First-principles data

Sr2SnS3F2 in Pnma by r2SCAN+D3 → cell volume per atom 20.7 A^3/atom; vs experiment: volume 20.79 Å³/atom (diffraction)
AlB2-type yttrium diboride in P6/mmm, no. 191 by RPBE → cell volume per atom 12.3 A^3/atom; vs experiment: volume 11.98 Å³/atom (diffraction)
α-manganese(II) sulfide in Fm-3m, no. 225 by revPBE → cell volume per atom 17.5 A^3/atom; vs experiment: volume 17.82 Å³/atom (diffraction)
anglesite (PbSO4) in Pnma by revPBE+D3 (remark: D3 may have made this false) → cell volume per atom 13.9 A^3/atom
CuAl2O4 in Fd-3m by vdW-DF-cx → cell volume per atom 9.5 A^3/atom; vs experiment: volume 9.40 Å³/atom (diffraction)
C14 ZrAl2 in P63/mmc by HSE06 hybrid DFT → cell volume per atom 17.5 A^3/atom
wurtzite copper hydride by vdW-DF2 → cell volume per atom 9.1 A^3/atom; vs experiment: volume 8.36 Å³/atom (diffraction)
A15 Zr3Au in Pm-3n, no. 223 by MS2 → cell volume per atom 20.6 A^3/atom; vs experiment: volume 20.64 Å³/atom (diffraction)
LiH in Fm-3m by PET-OMATPES (a learned potential that was trained on r2SCAN), at its own relaxed structure and not DFT's → cell volume per atom 7.8 A^3/atom; vs experiment: volume 8.45 Å³/atom (diffraction)
Ag2PdO2 in Immm, no. 71 by r2SCAN meta-GGA → cell volume per atom 13.6 A^3/atom; vs experiment: volume 13.56 Å³/atom (diffraction)
argyrodite-type Ag7AsS6 by revTPSS → cell volume per atom 20.1 A^3/atom; vs experiment: volume 20.52 Å³/atom (diffraction)
YMnO3 in P63cm by PBE0 → cell volume per atom 12.3 A^3/atom; vs experiment: volume 12.41 Å³/atom (293 K, diffraction)
stephanite (Ag5SbS4) by optB86b-vdW → cell volume per atom 20.6 A^3/atom; vs experiment: volume 20.80 Å³/atom (diffraction)
Tl3CuNb2Se12 in P2_1/c, no. 14 by revTPSS → cell volume per atom 26.8 A^3/atom; vs experiment: volume 26.09 Å³/atom (175 K, diffraction)
Ce3Ga3Ge2O10S3 in P-62c, no. 190 by rev-vdW-DF2 → cell volume per atom 15.6 A^3/atom
L12 ThRh3 by revTPSS → cell volume per atom 16.9 A^3/atom; vs experiment: volume 17.82 Å³/atom (diffraction)
Ta4AlC3 in P63/mmc by HSE06 hybrid DFT → cell volume per atom 12.7 A^3/atom; vs experiment: volume 12.64 Å³/atom (293 K, diffraction)
3C-SiC in F-43m by r2SCAN+rVV10 → cell volume per atom 10.3 A^3/atom; vs experiment: volume 10.35 Å³/atom (diffraction)
orthopyroxene manganese metagermanate by vdW-DF3-opt2 → cell volume per atom 12.2 A^3/atom; vs experiment: volume 12.07 Å³/atom (diffraction)
Th2S3 in Pnma by HSEsol → cell volume per atom 22.6 A^3/atom; vs experiment: volume 23.61 Å³/atom (diffraction)
gadolinium calcium oxyborate in Cm, no. 8 by rev-vdW-DF2 → cell volume per atom 12.5 A^3/atom; vs experiment: volume 12.49 Å³/atom (diffraction)
Cr5B3 in I4/mcm, no. 140 by PET-OMATPES (a learned potential that was trained on r2SCAN), at its own relaxed structure and not DFT's → cell volume per atom 9.0 A^3/atom; vs experiment: volume 9.18 Å³/atom (diffraction)
211 MAX phase Nb2AlC by GGA-PBEsol → cell volume per atom 14.3 A^3/atom
indium(III) bromide in C2/m, no. 12 by LAK → cell volume per atom 32.6 A^3/atom; vs experiment: volume 30.33 Å³/atom (diffraction)